Computed values

Formula; Symmetry; System; Functional; Remark; Result; measured
Pt; Fm-3m; -; LAK; -; "elastic stiffness coefficient c44 28.90 GPa; Poisson's ratio (Voigt–Reuss–Hill average) 0.436; polycrystalline longitudinal sound velocity 3.498 km/s; shear sound speed (polycrystalline) 1.178 km/s; Debye temperature Θ_D from the average sound velocity 158.2 K"; C44 = 76 GPa (fcc), Poisson's ratio = 0.38 (fcc, commercial purity), longitudinal speed of sound = 3.96 km/s (polycrystal, 293 K), transverse speed of sound = 1730 m/s, or 1.73 km/s (293 K), Debye temperature = 225 K (average value)
WMo2; P-3m1; +0.5% biaxial strain in the (0001) plane; PET-MAD-S 1.6 (machine-learned potential); -; "strain energy per atom 0.924 meV per atom; mean in-plane stress (negative in compression) 1.868 GPa"; -
Li4InVO6; Cm; +0.5% biaxial strain in the (001) plane; PBEsol; -; "cell length a 5.621 Å; cell parameter along the b axis 9.984 Å; cell parameter along the c axis 4.938 Å; ρ 3.470 g/cm^3; mean nearest-neighbor separation 1.810 Å; shortest bond length from O to its first coordination sphere 1.698 Å"; -
SnSb₂O₆; R3, no. 146; uniaxial [11-20] strain of +1.5%; LDA; -; "strain energy per atom 0.287 meV per atom; uniaxial stress (+ tensile, − compressive) 0.420 GPa"; -
ordered Hf₀.₅Ti₀.₅N; P4/mmm, no. 123; -; PBEsol; -; "cell length a 3.096 Å; cell parameter along the c axis 4.361 Å; ρ 10.11 g/cm^3; mean nearest-neighbor separation 2.181 Å"; -
Ruddlesden-Popper Sr2HfO4; I4/mmm; -; r2SCAN; without LO-TO splitting; top zone-centre optical mode 623 cm^-1; -
CuAu-ordered Ga₀.₅Al₀.₅As; P-4m2, no. 115; -; GFN1-xTB (tight binding); -; "VRH shear modulus G 29.38 GPa; Young's modulus E in the Hill approximation 76.08 GPa; relative total energy (Pmc21 phase taken as zero) -3.19 meV per atom"; -
fluorite TiO₂; -; -; PBE; without LO-TO splitting; top zone-centre optical mode 563 cm^-1; TiO2 (rutile, P42/mnm): highest zone-centre phonon = 826 cm⁻¹ (Raman)
RbB₃C₅; Amm2, no. 38; -; PBEsol; -; cell volume per atom 14.9 Å^3/atom; -
PbSnSSe; Pmm2, no. 25; -; r2SCAN; doubtful: it includes the strain energy of another functional's geometry; formation energy from the elements -0.53 eV per atom; -
rock-salt ZnO; Fm-3m, no. 225; -0.8% (001) biaxial strain; PBEsol; -; cell volume per atom 9.7 Å^3/atom; unstrained ZnO (P63mc): volume = 11.80 Å³/atom (diffraction)
NbCo; P-6m2, no. 187; -; PBEsol; -; net magnetization 0.32 μB per atom; -
Ba₂ZrTiO₆; P4/mmm, no. 123; uniaxial [001] strain of -1.6%; HSE06; -; theoretical E_g 3.66 eV; unstrained Ba2ZrTiO6 (alloy, Pm-3m): band gap = 3.3 eV (diffuse reflectance)
In₂Sb₂Se₃Te₃; Imm2, no. 44; -3% strain along the [001] axis, no transverse cell relaxation; r2SCAN; doubtful; N(E) within ~0.2 eV of E_F 0.355 states/eV per atom; -
RuCoPtSi₆; P3m1, no. 156; -; PBE; doubtful: it includes the strain energy of another functional's geometry; formation energy from the elements -0.37 eV per atom; -
Sr₃CrAlO₆; R-3c, no. 167; -; r2SCAN; -; net magnetization 0.00 μB per atom; -
ScNi₂; Fd-3m, no. 227; -; SevenNet-l3i5 (machine-learned potential); -; formation energy from the elements -0.55 eV per atom; formation enthalpy = -129 kJ/mol (give or take 0.024, by direct synthesis calorimetry)
CoRu3Si8; Pmmm; -; MACE-MPA-0 (machine-learned potential); "doubtful: it relaxed to a cell whose proportions differ from the given one's by over 8%; without LO-TO splitting"; top zone-centre optical mode 404 cm^-1; -
Al₅C₃N; P6₃/mmc, no. 194; uniaxial [0001] strain of +2%; PBE0@PBE; -; theoretical E_g 2.99 eV; unstrained Al5C3N (alloy, P63/mmc): band gap = 2.2 eV
Ga₄PNSb₂; I-4, no. 82; -; LDA; without LO-TO splitting; top zone-centre optical mode 536 cm^-1; -
CuGaSeTe; Cm, no. 8; -; PBEsol; -; cell volume per atom 20.5 Å^3/atom; -
GaTe; -; 2D sheet, uniaxially strained in-plane by +6%, normal to a shortest lattice vector; PBE; -; ionisation energy 5.25 eV; -
Co2GeSi; Pmn21; -; PBEsol; -; formation energy from the elements -0.43 eV per atom; -
SbAs; R3m; +3% shear strain between [11-20] and [0001]; r2SCAN; -; minimum optical phonon frequency ω_min at the Γ point (imaginary modes negative) 138.1 cm^-1; -
γ-CuI; F-43m, no. 216; -; HSE06; -; theoretical E_g 2.06 eV; band gap = 3.06 eV (sphalerite, 298 K)
Co4C2AsCl; P-6m2; -; r2SCAN; -; "cell length a 3.012 Å; cell parameter along the c axis 10.97 Å; ρ 7.130 g/cm^3; mean nearest-neighbor separation 2.092 Å"; -
PbSrTi2O6; P4/mmm; at 5 GPa; PBE; -; hole effective mass (harmonic mean over directions) 0.498 m_0; -
CoFe; R-3m, no. 166; -; MACE-MPA-0 (machine-learned potential); -; cell volume per atom 11.6 Å^3/atom; CoFe (Pm-3m): volume = 11.66 Å³/atom (diffraction)
Ta₂Zr₃CN₄; Amm2, no. 38; -; PBE; -; N(E) within ~0.2 eV of E_F 0.450 states/eV per atom; -
Ta₄C₃; R3m, no. 160; -; PBEsol; -; N(E) within ~0.2 eV of E_F 0.257 states/eV per atom; -
rock-salt TiC; Fm-3m; on the lattice of TiN; PET-MAD-S 1.6 (machine-learned potential); -; bulk modulus B 317 GPa; unstrained TiC (Fm-3m): bulk modulus = 240.1 GPa
ordered As₂S₀.₅Se₂.₅; -; 2D sheet; PBE; -; ionisation energy 5.31 eV; -